DFT results

wurtzite AlSb (P6₃mc, #186), +1.2% (0001) biaxial strain by r2SCAN+D3(BJ) → theoretical min. direct gap 1.146 eV; vs lab value: unstrained AlSb (F-43m): smallest direct gap 2.3 eV
GaAl4As5 (I-4) by PET-OMAD-S+D3(BJ) (machine-learned potential) → heat of formation -0.34 eV atom⁻¹
InAl₂AsP₂ (Cm, #8) by PBE → volume 23.5 A^3/atom
Hg2PF (R3m), at 4.5 GPa by optB88-vdW → theoretical bandgap 0.00 eV
NaMg₁₄Ta (P6̄m2, #187) by LDA (VWN) → density of states N(E) averaged over approximately EF ± 0.4 eV 0.530 states/eV per atom
CrFeAl2Ge2 (P-4m2), +3% biaxial strain in the (100) plane, other dimensions held by TPSS → net spin moment 0.51 Bohr magnetons per atom
MoPb2 (P6222) by r²SCAN → G_VRH 43.59 GPa, E_VRH 114.0 GPa, c11 136.2 GPa, c12 62.09 GPa, c13 77.12 GPa, c33 213.2 GPa
Ti3VO8 (C2/m), -0.75% biaxial strain in the (100) plane by PBEsol → largest on-site spin moment 0.654 Bohr magnetons, elastic strain energy 1.123 meV/atom, average in-plane stress (σxx + σyy)/2 (tensile > 0) -2.314 GPa
chalcopyrite ZnSiAs₂, -3% (001) biaxial strain by r²SCAN → theoretical bandgap 1.27 eV; vs lab value: unstrained ZnSiAs2 (I-42d): band gap 1.74 eV
NaLi₅Bi₂ (P3m1, #156), same cell size and shape as NaLi₅Sb₂ by PET-OMat-S+D3(BJ) (machine-learned potential) → c44 14.01 GPa, Poisson's ratio (Voigt–Reuss–Hill average) 0.227, isotropic aggregate VP 3.578 km s⁻¹, polycrystalline transverse sound velocity 2.127 km s⁻¹, Debye temperature from elastic wave velocities 259.0 K
GeSi₉C₂ (Cm, #8), +3% biaxial (010) strain at constant perpendicular cell length by PET-OMAD-S (machine-learned potential) → elastic strain energy 24.15 meV/atom, average in-plane stress (σxx + σyy)/2 (tensile > 0) 7.333 GPa
Hg₂SSe (P4̄m2, #115), uniaxial [001] strain of +0.5% by PET-MAD-S 1.6 (machine-learned potential) → minimum optical phonon frequency ω_min at the Γ point (imaginary modes negative) 24.08 1/cm
MgPbN₂ (R3̄m, #166) by PBE0@PBE → theoretical min. direct gap 1.912 eV
W₂Se₃O, 2D sheet by PBEsol → nearest-neighbor distance averaged over all atoms 2.288 angstrom, thickness between the outermost atoms 3.538 angstrom, lattice constant a 3.154 angstrom, unit-cell parameter b 5.412 angstrom, average O-site bond length (3 nearest neighbors) 2.077 angstrom
Pb₂Ge₂Se₃Te₃ (Cm, #8), +1.5% (001) biaxial strain by LDA → density of states N(E) averaged over approximately EF ± 0.2 eV 0.502 states/eV per atom, elastic strain energy 1.527 meV/atom, average in-plane stress (σxx + σyy)/2 (tensile > 0) 0.494 GPa
GeMgO₂ (P2₁/m, #11) by HSE06@PBE → theoretical bandgap 3.16 eV
Ge₅Si₂C (P3m1, #156), +1% (0001) biaxial strain by PET-OMat-S (machine-learned potential) → volume 20.2 A^3/atom
Al₄As₃Sb (Pmm2, #25) by PBEsol → polycrystalline transverse sound velocity 3.062 km s⁻¹, Debye temperature from elastic wave velocities 349.8 K
Ba₃FeNb₂O₉ (C2/m, #12) by PBE+U → heat of formation -3.09 eV atom⁻¹
GaBP2 (R3m), -1% biaxial strain in the (0001) plane by PBE+D4 → elastic strain energy 2.432 meV/atom, average in-plane stress (σxx + σyy)/2 (tensile > 0) -2.559 GPa
Ta₅VN₆ (Cm, #8) by PBEsol (remark: doubtful) → density of states N(E) averaged over approximately EF ± 0.4 eV 0.164 states/eV per atom
AlTaS₂Se₂, 2D sheet by PET-MAD-S 1.6 (machine-learned potential) → heat of formation -0.97 eV atom⁻¹
Sr₄SbNbS₈ (C2/m, #12), same cell size and shape as Ba₄SbNbS₈ by vdW-DF-C09 (remark: doubtful: the average over energy may be far from the value at the Fermi level itself, and can even change the other way) → density of states N(E) averaged over approximately EF ± 0.4 eV 0.172 states/eV per atom
BaSrZr2O6 (P4/mmm), +1% biaxial strain in the (001) plane by PBEsol → theoretical min. direct gap 3.385 eV
WAg (Cmmm, #65) by PBE (remark: doubtful) → density of states N(E) averaged over approximately EF ± 0.2 eV 0.632 states/eV per atom, mean magnitude of the group velocity on the Fermi surface 5.791 10⁵ m/s
Cu₂InAlO₄ (P3̄m1, #164), +2% biaxial (101̄0) strain at constant perpendicular cell length by PBEsol → theoretical bandgap 0.50 eV
TiO₂ (R3̄m, #166) by CHGNet 0.3.0+D3(BJ) (machine-learned potential) → volume 24.6 A^3/atom; vs lab value: TiO2 (P42/mnm): volume 10.40 Å³/atom (diffraction)
NaCrSSe (R3m) by revPBE → net spin moment 0.75 Bohr magnetons per atom
MgZn₂S₃ (P3m1, #156), +2% (0001) biaxial strain by LDA → elastic strain energy 6.565 meV/atom, average in-plane stress (σxx + σyy)/2 (tensile > 0) 2.783 GPa
Ge₃SiO₈ (R3̄, #148), -2% (101̄0) biaxial strain by rigid-ion Morse (force field) → volume 8.5 A^3/atom
MgSnO₂ (P3m1, #156) by LDA → volume 14.4 A^3/atom
Ti₂SiGe (Pmma, #51) by WC → density of states N(E) averaged over approximately EF ± 0.2 eV 0.495 states/eV per atom